Computed values

- hexagonal Ti3C2Ge in P6_3/mmc, -1.5% (0001) biaxial strain: MACE-MPA-0 (machine-learned potential) minimum optical phonon frequency ω_min at the Γ point (imaginary modes negative) 80.18 1/cm
- YSc2InN4 in I4/mmm, +4.5% shear strain between [110] and [001]: PBEsol minimum optical phonon frequency ω_min at the Γ point (imaginary modes negative) 108.2 1/cm
- cubic Ta4AlTe4Se4 in F-43m: MACE-MPA-0 (machine-learned potential) minimum optical phonon frequency ω_min at the Γ point (imaginary modes negative) 53.82 1/cm
- Li2ZrF6 in P-31m, -0.5% biaxial strain in the (0001) plane: PBEsol minimum optical phonon frequency ω_min at the Γ point (imaginary modes negative) 161.0 1/cm, direction-averaged optical dielectric constant 2.372, orientationally averaged refractive index in the long-wavelength limit 1.540, optical anisotropy Δn (ne − no) 0.012
- tetragonal Mg2TiMnO6 in P4/mmm: PET-OMat-S (machine-learned potential) (remark: not the ground state) minimum optical phonon frequency ω_min at the Γ point (imaginary modes negative) -236.3 1/cm
- CoNiPbS4 in Cm: MACE-MPA-0 (machine-learned potential) minimum optical phonon frequency ω_min at the Γ point (imaginary modes negative) 50.19 1/cm
- tetragonal lanthanum tantalate in P-4m2: LDA minimum optical phonon frequency ω_min at the Γ point (imaginary modes negative) -198.2 1/cm, direction-averaged optical dielectric constant 6.271, orientationally averaged refractive index in the long-wavelength limit 2.504, optical anisotropy Δn (ne − no) -0.176; vs experiment: LaTaO4 (monoclinic P21/c): electronic permittivity 4.63 (ceramic, 300 K, infrared reflectivity fit)
- rhombohedral ordered ZnS0.5Te0.5 in R3m, -1.6% (0001) biaxial strain: PET-OMAD-S (machine-learned potential) minimum optical phonon frequency ω_min at the Γ point (imaginary modes negative) 50.23 1/cm
- Pb2TiSnO6 in Pmm2: SevenNet-0 (machine-learned potential) minimum optical phonon frequency ω_min at the Γ point (imaginary modes negative) -27.09 1/cm
- trigonal HgMg3S3Se in P3m1: MACE-MPA-0 (machine-learned potential) minimum optical phonon frequency ω_min at the Γ point (imaginary modes negative) 32.17 1/cm
- monoclinic Y3Sc2InN6 in Cm: SevenNet-0 (machine-learned potential) minimum optical phonon frequency ω_min at the Γ point (imaginary modes negative) 112.0 1/cm
- monoclinic Al2B3N3P2 in Cm: SevenNet-0 (machine-learned potential) minimum optical phonon frequency ω_min at the Γ point (imaginary modes negative) -242.1 1/cm
- orthorhombic NaScZr2O6 in Amm2: PBE minimum optical phonon frequency ω_min at the Γ point (imaginary modes negative) -82.64 1/cm
- rhombohedral magnesium tin nitride in R3m: r2SCAN minimum optical phonon frequency ω_min at the Γ point (imaginary modes negative) 125.5 1/cm
- tetragonal NbW2Mo in P4mm: PET-OMat-S (machine-learned potential) minimum optical phonon frequency ω_min at the Γ point (imaginary modes negative) 126.8 1/cm
- SnSiGe2 in P3m1: r2SCAN minimum optical phonon frequency ω_min at the Γ point (imaginary modes negative) 54.71 1/cm